Calculated properties

Formula & Symmetry & experimental value & Functional & Remark & Heat of formation [eV/atom] \\
\hline
ordered ZnScAl$_{0.5}$Ga$_{0.5}$O$_{4}$ & Pm, #6 & - & PBE & doubtful: it includes the strain energy of another functional's geometry & -2.50 \\
cadmium manganese titanium oxide (CdMnTi$_{2}$O$_{6}$) & Pmc2$_{1}$, #26 & - & PBE+U & - & -2.77 \\
ordered Sn$_{0.5}$Ge$_{0.25}$Si$_{0.25}$ & R3m, #160 & - & LDA & - & 0.17 \\
CSn3O8 & R3m & - & PBEsol & - & -0.98 \\
hafnium chloride (HfCl$_{3}$) & P$\bar{3}$1m, #162 & HfCl3 (phase not stated): formation enthalpy -195 kcal/mol, or -2.11 eV/atom (298 K) & LDA & doubtful: it includes the strain energy of another functional's geometry & -1.89 \\
molybdenum hafnium phosphide (MoHfP$_{2}$) & P$\bar{3}$m1, #164 & - & PBE & - & -0.85 \\
CoCuSi2 & Pmn21 & - & revTPSS & doubtful: it includes the strain energy of another functional's geometry & -0.26 \\
HgZnBiBr & P3m1 & - & PET-OMat-S (machine-learned potential) & - & -0.19 \\
intermetallic Co$_{3}$Fe$_{2}$Ni$_{5}$ & P4/mmm, #123 & - & PBEsol & doubtful: it includes the strain energy of another functional's geometry & 0.13 \\
HfO$_{6}$SiZn$_{2}$ & R3, #146 & - & SevenNet-l3i5+D3(BJ) (machine-learned potential) & - & -2.41 \\
barium aluminum titanium oxide (BaAl$_{2}$TiO$_{6}$) & R32, #155 & - & r²SCAN & - & -2.94 \\
beryllium mercury zinc sulfide (BeHgZn2S4) & P3m1 & - & PBE & - & -0.61 \\
lead zirconium ruthenium oxide (Pb$_{2}$ZrRuO$_{6}$) & Amm2, #38 & - & MS2 & doubtful: it includes the strain energy of another functional's geometry & -1.86 \\
rock-salt OZr & - & - & revPBE & - & -2.10 \\
SrMg2Sb2 & P-3m1 & - & SevenNet-l3i5 (machine-learned potential) & - & -0.74 \\
HfO$_{4}$Si & P2, #3 & HfO4Si (hafnon (zircon structure), I41/amd): formation enthalpy -2050.6 kJ/mol (298 K, drop solution calorimetry) & PBE & doubtful: it includes the strain energy of another functional's geometry & -2.93 \\
zinc telluride (ZnTe) & F$\bar{4}$3m, #216 & formation enthalpy -119.2 kJ/mol (zincblende, 298 K) & PBE+D3(BJ) & - & -0.38 \\
intermetallic PtCuAl & I4mm, #107 & - & PBE & doubtful: it includes the strain energy of another functional's geometry & -0.54 \\
lutetium niobium oxide (LuNbO$_{4}$) & P2$_{1}$, #4 & - & PBE & doubtful: it includes the strain energy of another functional's geometry & -3.06 \\
Sr2NiMoO6 & Fm-3m & Sr2NiMoO6 (I4/m): formation enthalpy -2418 kJ/mol (powder, 298.15 K, drop solution calorimetry) & PBEsol & - & -2.30 \\
ordered Mo$_{0.5}$W$_{0.5}$Te$_{2}$ & P$\bar{6}$m2, #187 & - & TPSS & doubtful: it includes the strain energy of another functional's geometry & -0.15 \\
lead niobium titanium oxide (Pb$_{2}$NbTiO$_{6}$) & P4mm, #99 & - & PBEsol & - & -2.26 \\
CHfN$_{2}$Zr$_{2}$ & P3m1, #156 & - & r²SCAN & - & -1.74 \\
strontium zirconium ruthenium oxide (Sr$_{2}$ZrRuO$_{6}$) & P4/mmm, #123 & - & LDA & not the ground state; doubtful: it includes the strain energy of another functional's geometry & -2.86 \\
SeSnTe & P3m1, #156 & - & PET-OMat-S (machine-learned potential) & doubtful: it includes the strain energy of another functional's geometry & -0.17 \\
ordered Sn$_{0.4}$Ge$_{0.6}$Se$_{0.8}$Te$_{0.2}$ & I4mm, #107 & - & PET-MAD-S 1.6 (machine-learned potential) & - & -0.21 \\
intermetallic Eu$_{3}$Co$_{3}$Ga & Cmcm, #63 & - & PBE+U & - & -0.02 \\
lead calcium zirconium oxide (PbCaZr$_{2}$O$_{6}$) & R3m, #160 & - & PBE & doubtful: it includes the strain energy of another functional's geometry & -2.83 \\
strontium tin selenide (SrSnSe$_{2}$) & Fd$\bar{3}$m, #227 & - & PET-MAD-S 1.6 (machine-learned potential) & - & -1.36 \\
YSc4AlN6 & P4mm & - & PBE & doubtful: it includes the strain energy of another functional's geometry & -1.63 \\
nickel oxide (NiO) & R$\bar{3}$m, #166 & formation enthalpy -239.7 kJ/mol, or -1.242 eV/atom (powder, 298 K, experimental value from Kubaschewski's thermochemical tables) & LDA & - & -0.80 \\
intermetallic Ti$_{2}$Mo$_{3}$Co$_{3}$ & Amm2, #38 & - & PBE & - & 0.10 \\